DFT results

MACE-MPA-0 (machine-learned potential) predicts that Mo2WN3 (space group Cmc21) has a B_0 of 431 GPa.

SevenNet-l3i5 (machine-learned potential) predicts that hexagonal Hf2Ta3NbN6 (space group P-6m2, no. 187) has a B_0 of 295 GPa.

MACE-MPA-0 (machine-learned potential) gives InGaO3 II a B_0 of 160 GPa.

Experiment gives AuZn (Pm-3m) a bulk modulus of 122 GPa (neutron scattering in a pressure cell). PBEsol predicts that B2 AuZn (space group Pm-3m, no. 221) has a B_0 of 144 GPa.

PET-OMat-S (machine-learned potential) gives monoclinic Ti2NiCu (space group P21/m, no. 11) a B_0 of 136 GPa.

Stillinger-Weber (force field) gives cubic ZnCd3Se4 (space group P-43m, no. 215) a B_0 of 57 GPa.

Stillinger-Weber (force field) gives Zn4Te3S (space group Cm) a B_0 of 77 GPa.

PET-OMAD-S (machine-learned potential) gives monoclinic In6GaAlP8 (space group Pm, no. 6) a B_0 of 69 GPa.

PET-MAD-S 1.6+D3(BJ) (machine-learned potential) predicts that monoclinic AuSbV2O7 (space group C2, no. 5) has a B_0 of 36 GPa.

PBE+D3(BJ) gives monoclinic SnPtS2Se2 (space group Pm, no. 6) a B_0 of 45 GPa.

SevenNet-l3i5 (machine-learned potential) predicts that tetragonal AlGaAs2 (space group P4/mmm, no. 123) has a B_0 of 80 GPa.

GFN1-xTB (tight binding) predicts that orthorhombic Al8As7P (space group Pmm2, no. 25) has a B_0 of 68 GPa.